ordered AlP0.4As0.6 in #119 by optB86b-vdW → atomic volume 22.2 Å3/atom
Mg2HfZr7Zn2 in #107 by PET-OMat-S (machine-learned potential) → atomic volume 21.8 Å3/atom
NiCu3 in #47 by EAM (force field) → atomic volume 11.7 Å3/atom
Cd5SSe3Te in #160, at 4 GPa by DFT-r2SCAN → atomic volume 27.4 Å3/atom
Mg2GeSiSb4 in #82 by r2SCAN+D3(BJ)-ATM → atomic volume 30.4 Å3/atom
CH2As4 in Pm by HSE06+D3(BJ) → atomic volume 16.2 Å3/atom
MoCo in #51 by optB88-vdW → atomic volume 12.9 Å3/atom
BaPdGe3 in #107 by HISS → atomic volume 21.5 Å3/atom
PdIn2 in #140 by PET-OMat-S (machine-learned potential) → atomic volume 21.3 Å3/atom
TiMnRhGe in #216, +1.6% biaxial strain in the (001) plane by DFT-PBEsol → atomic volume 13.2 Å3/atom
CsK2At3 in P-3m1 by DFT-r2SCAN → atomic volume 52.7 Å3/atom
AgSn4 in #68 by SevenNet-0 (machine-learned potential) → atomic volume 26.9 Å3/atom
Sn3C3Pb2 in #160 by PET-MAD-S 1.6 (machine-learned potential) → atomic volume 22.3 Å3/atom
cadmium carbodiimide in #166 by DFT-PBEsol → atomic volume 13.0 Å3/atom; vs measured: volume 13.10 Å³/atom (diffraction)
SrO2 in Cmcm by DFT-PBEsol → atomic volume 17.1 Å3/atom; vs measured: SrO2 (I4/mmm): volume 13.76 Å³/atom (diffraction)
Cd2Pt3Si in #166 by HISS → atomic volume 16.4 Å3/atom